AlGaS2Se (Cm); r²SCAN; density ρ 3.484 g/cc; avg. NN distance r_NN 2.304 Å; lattice constant a 12.64 Å; unit-cell parameter b 3.698 Å; lattice constant c 5.403 Å; conventional-cell β 115.2 deg
SnPb2Si13 (P-42m, no. 111); r²SCAN; density ρ 4.069 g/cc; avg. NN distance r_NN 2.422 Å; lattice constant a 5.667 Å; lattice constant c 11.41 Å; average nearest-neighbor distance at the 4-coordinate Pb site 2.592 Å
Re3Fe (P63/mmc, no. 194); GGA-PBEsol; density ρ 18.96 g/cc; avg. NN distance r_NN 2.649 Å; lattice constant a 5.367 Å; lattice constant c 4.314 Å; average nearest-neighbor distance at the 12-coordinate Re site 2.671 Å
IrNi3Co6Al2 (P3m1, no. 156); GGA-PBEsol; density ρ 9.604 g/cc; avg. NN distance r_NN 2.374 Å; lattice constant a 3.983 Å; lattice constant c 9.765 Å; mean distance between the Co site and its first-shell neighbors 2.583 Å
Sn3C2Si3 (P3m1, no. 156); r²SCAN; density ρ 5.222 g/cc; avg. NN distance r_NN 2.147 Å; lattice constant a 3.115 Å; lattice constant c 17.58 Å; average nearest-neighbor distance at the 4-coordinate C site 1.939 Å
ScGa2 (P6/mmm, no. 191); r²SCAN; density ρ 5.829 g/cc; avg. NN distance r_NN 2.637 Å; lattice constant a 4.276 Å; lattice constant c 3.317 Å; average nearest-neighbor distance at the 3-coordinate Ga site 2.469 Å
NaBiS2 (Cmmm); GGA-PBEsol; density ρ 5.268 g/cc; avg. NN distance r_NN 2.801 Å; lattice constant a 8.094 Å; unit-cell parameter b 11.34 Å; lattice constant c 8.136 Å
Hf2Pd3Si4 (P-3m1, no. 164); r²SCAN; density ρ 8.137 g/cc; avg. NN distance r_NN 2.503 Å; lattice constant a 4.232 Å; lattice constant c 10.38 Å; mean distance between the Pd site and its first-shell neighbors 2.551 Å
NiPt2Cu3 (Pmmm, no. 47); GGA-PBEsol; density ρ 14.14 g/cc; avg. NN distance r_NN 2.555 Å; lattice constant a 2.678 Å; unit-cell parameter b 3.541 Å; lattice constant c 7.923 Å; average nearest-neighbor distance at the 12-coordinate Ni site 2.636 Å
RbCoS2 (R-3m, no. 166); GGA-PBEsol; density ρ 4.649 g/cc; avg. NN distance r_NN 2.506 Å; lattice constant a 3.510 Å; lattice constant c 20.94 Å; average nearest-neighbor distance at the 6-coordinate Co site 2.284 Å
ZnHgSe2 (P21/m, no. 11); rev-vdW-DF2; density ρ 6.718 g/cc; avg. NN distance r_NN 2.474 Å; lattice constant a 6.090 Å; unit-cell parameter b 4.087 Å; lattice constant c 8.419 Å; conventional-cell β 90.45 deg
CoCu (P4/nmm, no. 129), pressure: 10 GPa; r²SCAN; density ρ 9.520 g/cc; avg. NN distance r_NN 2.436 Å; shortest interatomic distance involving Cu 2.474 Å
Ca2LaIn9 (I4/mmm, no. 139), I4/mmm ordered phase, 67% dissimilar pairs; r²SCAN; density ρ 6.619 g/cc; avg. NN distance r_NN 3.305 Å; lattice constant a 6.687 Å; lattice constant c 28.10 Å
Rb2ReCl6 (Fm-3m, no. 225); r²SCAN; density ρ 3.758 g/cc; avg. NN distance r_NN 2.631 Å; lattice constant a 10.02 Å; average nearest-neighbor distance at the 12-coordinate Rb site 3.547 Å; vs measured: a = 9.974 Å (290 K, powder X-ray diffraction)
ZrW3 (Immm, no. 71); r²SCAN; density ρ 15.55 g/cc; avg. NN distance r_NN 2.762 Å; lattice constant a 3.227 Å; unit-cell parameter b 4.594 Å; lattice constant c 9.259 Å; average nearest-neighbor distance at the 14-coordinate Zr site 3.004 Å
Co7Rh (Imm2, no. 44); GGA-PBEsol; density ρ 9.829 g/cc; avg. NN distance r_NN 2.439 Å; lattice constant a 2.513 Å; unit-cell parameter b 16.07 Å; lattice constant c 4.313 Å; average nearest-neighbor distance at the 12-coordinate Rh site 2.512 Å
Ag2SnSbSe4 (P2/m); r²SCAN; density ρ 6.846 g/cc; avg. NN distance r_NN 2.847 Å; lattice constant a 6.955 Å; unit-cell parameter b 4.059 Å; lattice constant c 7.047 Å; conventional-cell β 109.7 deg
TaHf2SSe5 (Cm); r2SCAN+D3(BJ); density ρ 7.587 g/cc; avg. NN distance r_NN 2.581 Å; lattice constant a 13.88 Å; unit-cell parameter b 3.625 Å; lattice constant c 8.801 Å; conventional-cell β 107.4 deg
Cr3Co (Pm-3n, no. 223), [001] axis strained uniaxially by -1.6%; GGA-PBEsol; density ρ 8.265 g/cc; avg. NN distance r_NN 2.266 Å; shortest center-to-vertex distance in the Co coordination polyhedron 2.450 Å; maximum distance from Co to its first-shell neighbors 2.485 Å; mean lateral strain ε_lat 0.389 %
IrSnTe4 (P2/m, no. 10), P2/m ordered phase, 67% dissimilar pairs; r²SCAN; density ρ 8.089 g/cc; avg. NN distance r_NN 2.719 Å
CdHgMn2S4 (I-42m, no. 121); r²SCAN; density ρ 4.796 g/cc; avg. NN distance r_NN 2.463 Å; lattice constant a 5.768 Å; lattice constant c 11.47 Å; average nearest-neighbor distance at the 4-coordinate Mn site 2.432 Å
Ti4GeSe10 (P-3m1, no. 164); r2SCAN+D3(BJ); density ρ 5.292 g/cc; avg. NN distance r_NN 2.548 Å; lattice constant a 3.549 Å; lattice constant c 30.30 Å; average nearest-neighbor distance at the 6-coordinate Ge site 2.538 Å
CaCdO2 (P4/mmm); r²SCAN; density ρ 5.677 g/cc; avg. NN distance r_NN 2.376 Å; lattice constant a 3.370 Å; lattice constant c 4.753 Å; average nearest-neighbor distance at the 6-coordinate Ca site 2.381 Å
SrCaPtCuAl4 (P1, no. 1); r²SCAN; density ρ 4.918 g/cc; avg. NN distance r_NN 2.637 Å; lattice constant a 8.342 Å; unit-cell parameter b 8.350 Å; lattice constant c 8.351 Å
MnFe2Cd (P4/mmm, no. 123); GGA-PBEsol; density ρ 8.453 g/cc; avg. NN distance r_NN 2.626 Å; lattice constant a 3.714 Å; lattice constant c 3.974 Å; average nearest-neighbor distance at the 12-coordinate Cd site 2.688 Å
Hf3N4 (hafnium(IV) nitride) (Pnma, no. 62); GGA-PBEsol; density ρ 11.80 g/cc; avg. NN distance r_NN 2.105 Å; unit-cell parameter b 3.223 Å; lattice constant c 10.65 Å; mean distance between the Hf site and its first-shell neighbors 2.238 Å; vs measured: Hf3N4 (cubic (c-Hf3N4), I-43d): density 13.06 g/cm³
Cr3S4 (R-3); r²SCAN; density ρ 4.187 g/cc; avg. NN distance r_NN 2.271 Å; lattice constant a 8.764 Å; lattice constant c 10.17 Å; mean distance between the S site and its first-shell neighbors 2.282 Å; vs measured: Cr3S4 (C2/m): density 4.158 g/cm³ (x-ray)
BeZn5S4Te2 (P3m1, no. 156); r²SCAN; density ρ 4.637 g/cc; avg. NN distance r_NN 2.344 Å; lattice constant a 3.924 Å; lattice constant c 19.31 Å; average nearest-neighbor distance at the 4-coordinate Zn site 2.422 Å
MgZrCu (P4/nmm, no. 129); r²SCAN; density ρ 5.320 g/cc; avg. NN distance r_NN 2.770 Å; lattice constant a 3.204 Å; lattice constant c 10.89 Å; average nearest-neighbor distance at the 12-coordinate Cu site 2.925 Å
CoAu3In2 (Cm, no. 8); GGA-PBEsol; density ρ 13.19 g/cc; avg. NN distance r_NN 2.620 Å; lattice constant a 13.71 Å; unit-cell parameter b 3.975 Å; lattice constant c 8.332 Å; conventional-cell β 102.7 deg
Ag3InSnBi (R3, no. 146); r²SCAN; density ρ 9.341 g/cc; avg. NN distance r_NN 2.971 Å; lattice constant a 5.886 Å; lattice constant c 13.62 Å; average nearest-neighbor distance at the 8-coordinate Ag site 2.999 Å
PdSiS (Pca21, no. 29); HSE06; density ρ 5.718 g/cc; avg. NN distance r_NN 2.243 Å; lattice constant a 5.765 Å; unit-cell parameter b 5.889 Å; lattice constant c 5.699 Å; average nearest-neighbor distance at the 6-coordinate Pd site 2.433 Å